Simulation summary

HSE06 hybrid DFT predicts that Li₂S₃Si in Cc has a theoretical bandgap of 4.3 eV.
DFT (PBEsol) gives Au₂In₂Lu in I4/mmm a theoretical bandgap of 0.0 eV.
HSE06 hybrid DFT gives Pt6SiGe3 in C2/m a theoretical bandgap of 0.0 eV.
r2SCAN meta-GGA gives O₆ScTaZr in P4₂nm a theoretical bandgap of 3.8 eV.
LDA (VWN) predicts that MgRhTiTl in F4̄3m has a theoretical bandgap of 0.5 eV.
r2SCANh gives Ag2TeBr6 in R-3 a theoretical bandgap of 3.0 eV.
HISS+SOC gives La2SrIn in P4/mmm a theoretical bandgap of 0.0 eV.
DFT (PBEsol) predicts that Bi₂O₂Te in I4/mmm has a theoretical bandgap of 0.0 eV.
HSE06 hybrid DFT predicts that BiO₈SbV₂ in P2 (+4.5% biaxial strain in the (100) plane, other dimensions held) has a theoretical bandgap of 3.7 eV.
DFT (PBEsol) predicts that C₃In₂ in C2/m has a theoretical bandgap of 0.0 eV.
Experiment gives BaO (Fm-3m) a band gap of 3.95 eV. HSE06 hybrid DFT gives NiAs-type BaO in P6₃/mmc a theoretical bandgap of 3.8 eV.
HSE06@PBE predicts that L-FMg₂N (-2% biaxial strain in the (110) plane) has a theoretical bandgap of 3.6 eV.